{"formula": "Zr2Nb3CrN6", "sg": "P3m1", "case": "nonmagnetic calculation", "xc": "r2SCAN meta-GGA", "volume [Å³/atom]": 11}
{"formula": "rock-salt InP", "sg": "Fm-3m", "case": "at 1 GPa", "measured": "InP (F-43m) at ambient pressure: volume 25.27 Å³/atom (diffraction)", "xc": "vdW-DF3-opt2", "volume [Å³/atom]": 21}
{"formula": "Hf3PtSe8", "sg": "P-3m1", "xc": "rev-vdW-DF2", "volume [Å³/atom]": 24}
{"formula": "Ag5PdAl", "sg": "P1", "case": "at 4 GPa", "xc": "MACE-MPA-0 (machine-learned potential)", "volume [Å³/atom]": 16}
{"formula": "Bi3O4Cl", "sg": "P4/mmm", "measured": "Bi3O4Cl (C2/c): volume 18.66 Å³/atom (293 K, diffraction)", "xc": "HSE06 hybrid DFT", "volume [Å³/atom]": 17}
{"formula": "D019 Ti3Al", "case": "(11-20)-plane biaxial strain: +0.5%", "measured": "unstrained Ti3Al (P63/mmc): volume 16.72 Å³/atom (300 K, diffraction)", "xc": "N12", "volume [Å³/atom]": 16}
{"formula": "HfV5Cr2", "sg": "I4/mmm", "xc": "HSE06 hybrid DFT", "volume [Å³/atom]": 14}
{"formula": "K2UO4", "sg": "I4/mmm", "measured": "volume 17.62 Å³/atom (diffraction)", "xc": "r2SCAN meta-GGA", "volume [Å³/atom]": 18}
{"formula": "Cu2CdGeSe2Te2", "sg": "Fmm2", "xc": "DFT (PBEsol)", "volume [Å³/atom]": 25}
{"formula": "Cd2AuGaSe4", "sg": "I-42m", "xc": "PET-MAD-S 1.6 (machine-learned potential)", "volume [Å³/atom]": 27}
{"formula": "InBi", "sg": "P-6m2", "case": "+2% uniaxial strain along [0001]", "measured": "unstrained InBi (P4/nmm): volume 29.88 Å³/atom (diffraction)", "xc": "PET-OMAD-S (machine-learned potential)", "remark": "doubtful: it relaxed to a cell whose proportions differ from the given one's by over 8%", "volume [Å³/atom]": 29}
{"formula": "ZrV2N", "sg": "Cmmm", "case": "at 15 gigapascals", "xc": "r2SCAN meta-GGA", "volume [Å³/atom]": 12}
{"formula": "L12 Pt3Al", "case": "(111)-plane biaxial strain: +2%", "xc": "PET-MAD-S 1.6 (machine-learned potential)", "volume [Å³/atom]": 15}
{"formula": "In4GeSb2Se", "sg": "I-42m", "xc": "vdW-DF2", "volume [Å³/atom]": 37}
{"formula": "CrNi4Au3", "sg": "I4/mmm", "xc": "PET-OMat-S (machine-learned potential)", "volume [Å³/atom]": 14}
{"formula": "La12PdAuIn4", "sg": "P-62m", "xc": "HSE06 hybrid DFT", "volume [Å³/atom]": 32}
{"formula": "NaCaTiBiO6", "sg": "F-43m", "xc": "MACE-MPA-0 (machine-learned potential)", "volume [Å³/atom]": 13}
{"formula": "TaSiP", "sg": "P4/nmm", "xc": "GAM", "volume [Å³/atom]": 14}
{"formula": "In2GaAlSb2As2", "sg": "Cm", "case": "+1.6% uniaxial strain along [001]", "xc": "r2SCAN meta-GGA", "volume [Å³/atom]": 29}
{"formula": "C2ZnN2Se2", "sg": "C2/m", "case": "at 0.5 gigapascals", "xc": "r²SCAN+rVV10", "volume [Å³/atom]": 18}
{"formula": "NaTbS2", "sg": "R-3m", "xc": "PBE0-1/3", "volume [Å³/atom]": 23}
{"formula": "Ti6MnCo", "sg": "I4/mmm", "xc": "r2SCAN meta-GGA", "volume [Å³/atom]": 15}
{"formula": "PuIn2", "sg": "Fd-3m", "xc": "rMS-RPBEl", "volume [Å³/atom]": 25}
{"formula": "InAu2Sb", "sg": "P4/mmm", "case": "+1% uniaxial deformation along [100]", "xc": "PET-MAD-S 1.6 (machine-learned potential)", "volume [Å³/atom]": 23}
{"formula": "Ba2Sr2Se3Te", "sg": "I4/mmm", "xc": "r2SCAN meta-GGA", "volume [Å³/atom]": 36}
{"formula": "A-type Eu2O3", "sg": "P-3m1", "measured": "Eu2O3 (Ia-3): volume 16.05 Å³/atom (diffraction)", "xc": "DFT (PBEsol)", "volume [Å³/atom]": 14}
{"formula": "MoSn2S5Se", "sg": "P3m1", "xc": "vdW-DF3-opt2", "volume [Å³/atom]": 21}
{"formula": "Li3NiH6", "sg": "C2/m", "xc": "PET-OMat-S (machine-learned potential)", "volume [Å³/atom]": 8}
{"formula": "NiAs-type MgTe", "measured": "MgTe (P63mc): volume 32.42 Å³/atom (diffraction)", "xc": "r²SCAN+D3(BJ)", "volume [Å³/atom]": 26}
{"formula": "InN", "sg": "F-43m", "case": "at 15 GPa", "measured": "InN (P63mc) at ambient pressure: volume 15.39 Å³/atom (diffraction)", "xc": "MACE-MPA-0 (machine-learned potential)", "volume [Å³/atom]": 15}
{"formula": "C18H15NO2", "sg": "P21", "case": "at 1.5 gigapascals", "measured": "C18H15NO2 (P21) at ambient pressure: volume 9.53 Å³/atom (193 K, diffraction)", "xc": "r²SCAN+D3(BJ)", "volume [Å³/atom]": 8}
{"formula": "WMoRuIr5", "sg": "Pmm2", "xc": "PET-OMAD-S (machine-learned potential)", "volume [Å³/atom]": 14}